Calculated properties

| formula | space group | case | method | remark | result | experiment |
|---|---|---|---|---|---|---|
| Y2ScInN4 | R3m | - | LAK | - | average electron effective mass 0.42 mₑ | - |
| In2NSb | Cm | -1.2% uniaxial strain along [100] | DFT-r2SCAN | doubtful: the average over energy may be far from the value at the Fermi level itself, and can even change the other way | density of states within about 0.2 eV of the Fermi energy 0.151 states/eV per atom | - |
| YLuSi2O7 | C2 | +1% uniaxial strain along [001] | DFT-PBE | - | average volume per atom 13 Å³ per atom | - |
| MgZn2O3 | P63mc | at 12 GPa | PW91 | - | m_h* (harmonic average over directions) 0.739 mₑ | - |
| Ga7As6Sb | I-4m2 | -0.8% biaxial strain in the (001) plane | DFT-PBEsol | - | strain along the (001) plane normal 0.721 % | - |
| calcium manganese nitride (Ca6MnN5) | P63/mcm | no spin | DFT-PBEsol | - | energy relative to the FM-initialized state 709.8 meV per Mn atom | - |
| PbVCSn | P3m1 | on the lattice of PbSiCSn | DFT (LDA) | - | density of states within about 0.4 eV of the Fermi energy 0.598 states/eV per atom | - |
| La2FeSiO6 | P-1 | - | SevenNet-l3i5 (machine-learned potential) | not the ground state; without LO-TO splitting | highest phonon wavenumber at q = 0 (without LO–TO splitting) 735 cm^-1 | - |
| L12 Fe3Pd | - | spins alternating (111) planes | DFT-PBE | - | average volume per atom 13 Å³ per atom | Fe3Pd (Pm-3m): volume 13.91 Å³/atom (diffraction) |
| Al3P2Sb | P3m1 | - | MACE-MPA-0 (machine-learned potential) | - | G_H 34.25 GPa; polycrystalline Young's modulus (Hill) 89.67 GPa; elastic tensor component C11 129.2 GPa; elastic tensor component C12 53.87 GPa; elastic tensor component C13 48.50 GPa; elastic tensor component C33 143.8 GPa | - |
| InGa3Se4 | Cm | +0.75% uniaxial strain along [100] | PBE+D3 | - | m_h* (harmonic average over directions) 0.197 mₑ | - |
| intermetallic Au5AgSn6 | P-3m1 | - | DFT-PBEsol | - | density 11.10 g/cc; average nearest-neighbor distance 2.805 Å; lattice constant a 4.334 Å; c-axis length 16.60 Å; average distance from the Ag site to its 8 nearest neighbors 2.852 Å | - |
| YNbO4 | P2/c | - | GW (G0W0 from PBE) | - | computed min. direct gap 5.440 eV | YNbO4 (C2/c): band gap 4.1 eV |
| intermetallic Ag4CuAl5 | P-6m2 | at 4.5 GPa | PET-OMat-S (machine-learned potential) | - | average volume per atom 15 Å³ per atom | - |
| Ga3AsP2O12 | C2 | +0.8% biaxial strain in the (100) plane | DFT-r2SCAN | - | distance from oxygen to the furthest atom in its first coordination sphere 1.835 Å; strain along the (100) plane normal -0.628 % | - |
| indium gallium oxide (In3GaO6) | R3 | -0.8% biaxial strain in the (0001) plane | DFT-PBE | doubtful | m_h* (harmonic average over directions) 1.615 mₑ | - |